DFT results

Calculations on 10H-SiC in P3m1 with SevenNet-l3i5 (machine-learned potential) yield a volume of 10.5 Å³/atom. In the lab, it shows a volume of 10.34 Å³/atom (diffraction).
With r2SCAN, we obtain for tantalum phosphide (Ta3P5) in Cmcm a volume of 18.9 Å³/atom.
With PET-OMAD-S (machine-learned potential), we obtain for intermetallic BaLaCu2Zn2 in P-3m1 (remark: doubtful: it relaxed to a cell whose proportions differ from the given one's by over 8%) a volume of 22.9 Å³/atom.
Calculations on gold aluminum selenide (AuAlSe2) in I-42d with HSE06 yield a volume of 24.3 Å³/atom.
With r2SCAN, we obtain for corundum-type In2O3 (-0.75% biaxial strain in the (11-20) plane) a volume of 12.6 Å³/atom. In the lab, unstrained In2O3 (R-3c) shows a volume of 12.61 Å³/atom (diffraction).
Calculations on calcium lead iodide (Ca2PbI6) in C2/m with vdW-DF2 yield a volume of 45.5 Å³/atom.
With HSE06, we obtain for LaYAg2Te4 in P21 a volume of 31.6 Å³/atom.
Calculations on hafnium aluminum boride (Hf3Al2B4) in R32 (+0.8% uniaxial strain along [1-100]) with PET-OMAD-S (machine-learned potential) yield a volume of 12.3 Å³/atom.
With TM, we obtain for R-Nb2O5 (+1% uniaxial strain along [010]) a volume of 14.2 Å³/atom. In experiments on unstrained Nb2O5 (C2/m), the volume is 14.64 Å³/atom (diffraction).
Calculations on TiTa2Cr in P4/mmm with revTPSS yield a volume of 15.8 Å³/atom.
Calculations on indium gallium aluminum arsenide (InGaAlAs3) in P3m1 (-1.5% uniaxial strain along [0001]) with GFN1-xTB (tight binding) yield a volume of 23.7 Å³/atom.
With PBEsol, we obtain for intermetallic WMnCrAl in F-43m a volume of 12.8 Å³/atom.
With PBEsol, we obtain for francium nickel hydride (FrNiH) in Cmcm a volume of 22.8 Å³/atom.
Calculations on intermetallic Fe2Co2Ni3Pt in Fmmm with PET-OMat-S (machine-learned potential) yield a volume of 11.8 Å³/atom.
With LDA, we obtain for SnHgAgCuS4 in I-4 a volume of 21.7 Å³/atom.
With r2SCAN, we obtain for barium yttrium oxide (BaY2O4) in Cmcm a volume of 15.8 Å³/atom.